1. Al$_{7}$PbTl$_{3}$O$_{13}$ (R3c): r2SCAN magnetic moment per atom 0.00 μB per atom
2. Cd$_{3}$AsI$_{3}$ (Cmc2$_{1}$): DD-RSH-CAM with spin-orbit coupling calculated energy gap 2.55 eV
3. SnFe$_{3}$ (Pm-3m), H in an interstitial position: r2SCAN (remark: in a cell of 8 atoms) E$_{b}$ of one added H atom 0.03 eV, volume occupied by a single inserted H atom 1.2 Å³
4. Be$_{2}$SiS$_{2}$Cl$_{4}$ (Ibam): r2SCAN magnetic moment per atom 0.00 μB per atom
5. orthorhombic GeS (Pnma): HSE06 formation energy per atom -0.24 eV atom⁻¹; vs experimental value: formation enthalpy -69 kJ/mol (orthorhombic)
6. BaLu2Hf4S12 (C2/m): r2SCANh formation energy per atom -2.07 eV atom⁻¹
7. Mg2ZnO3 (Cmcm): HSE06 calculated E$_{g}$ (direct) 5.24 eV, calculated density 4.75 g/cc, ΔE vs. competing phases 40 meV atom⁻¹
8. LiVMoO6 (P-1), elements: metals: r2SCAN minimum site-exchange energy of two unlike atoms 0.23 eV
9. TaTi$_{2}$Y$_{2}$RbO$_{10}$ (P2$_{1}$/c): r2SCAN magnetic moment per atom 0.00 μB per atom
10. CuBSeS (Pna2$_{1}$): r2SCAN compression modulus 108 GPa
11. o-Fe$_{3}$B: r2SCAN magnetic moment per atom 1.79 μB per atom
12. TaScCaSrO$_{6}$ (Pc): r2SCAN compression modulus 165 GPa
13. (010) Ga$_{2}$ZnY$_{2}$O$_{7}$ surface (Pnnm): r2SCAN (remark: with the H2O split) E$_{ads}$(H$_{2}$O) -0.88 eV
14. ULu$_{2}$O$_{6}$ (P4$_{2}$/mnm): r2SCAN shear modulus of elasticity 68 GPa, Young's modulus (Y) 179 GPa
15. Ti2TaB6 (P6/mmm), (10-11) surface: r2SCAN E$_{vac}$ − E$_{F}$ 3.98 eV
16. ZnP2 (Pna21): HSE06 with spin-orbit coupling where it matters, averaged at 300 K average hole effective mass (HSE06) 0.54 mₑ; vs experimental value: ZnP2 (P21/c): hole mass 4.27 m_e (along a, exciton reflectivity and transmission spectra)